First-principles data

At the r2SCAN+D3(BJ) level, IrSe4Sn (space group #12) ((100) in-plane biaxial strain of +0.8%) shows a volume per atom of 23.4 A^3/atom.
Experiment gives FeGe (P213) a volume of 12.89 Å³/atom (diffraction). At the r2SCAN level, hexagonal iron germanide shows a volume per atom of 14.8 A^3/atom.
At the MACE-MPA-0 (machine-learned potential) level, TiHfTaGe6 (space group P2) (at 4.5 GPa) shows a volume per atom of 16.2 A^3/atom.
At the PET-OMat-S (machine-learned potential) level, Ge5SiSn2 (space group #156) (uniaxial strain ∥ [0001]: +1.5%) shows a volume per atom of 26.8 A^3/atom.
At the PBEsol level, TiWZn4 (space group P4/mmm) shows a volume per atom of 14.2 A^3/atom.
According to PBEsol, Pd2Y3Zn (space group #123) has a volume per atom of 21.1 A^3/atom.
According to HSE06+D3(BJ), Nb2PdS4Te2 (space group #12) has a volume per atom of 19.8 A^3/atom.
According to rev-vdW-DF2, CoPRh (space group #216) has a volume per atom of 12.7 A^3/atom.